Calculated properties

| compound | symmetry | case | method | calculated band gap [eV] | expt. |
|---|---|---|---|---|---|
| Na2Ag2Br3I | No. 5 | - | HSE06 | 3.5 | - |
| LuNi2Si2 | No. 139 | - | HSE03+SOC | 0.0 | - |
| Cu2HgIn2SeS4 | Cm | - | HSE06 | 0.7 | - |
| HfW3C2As2 | No. 156 | using the HfTa3C2As2 cell parameters | PBEsol | 0.0 | - |
| In2PbBr2I2 | No. 12 | - | PBEsol | 1.2 | - |
| ZnSnBi2 | No. 122 | - | LDA | 0.0 | - |
| Hg3Te2Cl2 | I213 | - | PBEsol+D3 | 1.5 | band gap = 2.6 eV |
| SnSiO4 | I-4 | at 10 GPa | DSH | 6.1 | - |